| Compound | Space group | Case | Theory | Remark | Result | measured |
|---|---|---|---|---|---|---|
| calcite-type InBO3 | - | - | HSE06 | - | total magnetic moment per atom 0.00 Bohr magnetons per atom | - |
| tetragonal Pr4SbTe3 | I4/mmm, #139 | - | r²SCAN | - | heat of formation -1.66 eV/atom | - |
| orthorhombic Mn5Co6Ga | Immm, #71 | - | r²SCAN | - | bulk modulus K 203 GPa | - |
| tetragonal Ag2InGaSe4 | I-4, #82 | - | HSE06 | - | computed smallest direct gap 1.16 eV; computed fundamental gap including spin–orbit effects 1.10 eV | AgGa0.5In0.5Se2 (alloy, I-42d): band gap 1.4 eV (optical transmission edge) |
| triclinic Lu4Zr3O12 | P-1, #2 | - | r²SCAN | - | heat of formation -3.82 eV/atom | - |
| K2WO4 | C2/m | (001) surface | band alignment in G0W0 (on r2SCAN's bands) | about 2.0 eV more on a face of like energy | conduction-band margin for H₂ generation at pH 7 from one-shot GW 2.83 eV | - |
| Sc3Ga5O12 | Ia-3d | - | r²SCAN | - | computed smallest direct gap 4.23 eV | - |
| rhombohedral Ge8Te7S | R3m, #160 | - | r2SCAN+rVV10 | - | bulk modulus K 37 GPa | - |
| orthorhombic Cs3AuGe4 | Pmmn, #59 | - | HSE06 | - | computed smallest direct gap 1.42 eV | - |
| RbYTe2 | P63/mmc | - | DD-r2SCANH with spin-orbit coupling | - | DD-r²SCANH Eg(min. direct) − Eg(fundamental) 0.88 eV | - |
| Sb2SiTe4 | R-3m | - | HSE06 with spin-orbit coupling | - | difference between the direct and fundamental band gaps (HSE06+SOC) 0.00 eV; HSE06 energy gap without minus with spin-orbit interaction 0.30 eV | - |
| Cu2HgSiS4 | Pmn21 | Fe on Cu's site | the study of a defect (r2SCAN, along one configuration coordinate) | - | full width at half height of the defect luminescence band at room temperature 0.21 eV | - |
| Rb2S5 | P212121 | - | r2SCAN+rVV10 | - | bulk modulus K 16 GPa | - |
| triclinic Y8Sc7GaO24 | P-1, #2 | (02-3) slab | r²SCAN | - | surface formation energy 1.34 J/m² | - |
| rhombohedral Ta3C | R-3m, #166 | - | r²SCAN | - | calculated density 15.32 g/cm³; E_compound − E_competing phases 98 meV atom⁻¹; E_coh 8.25 eV/atom; D(EF) 0.44 per eV per atom | - |
| Ga3Se4 | P-43m | - | r2SCAN+rVV10 | - | total magnetic moment per atom 0.00 Bohr magnetons per atom | - |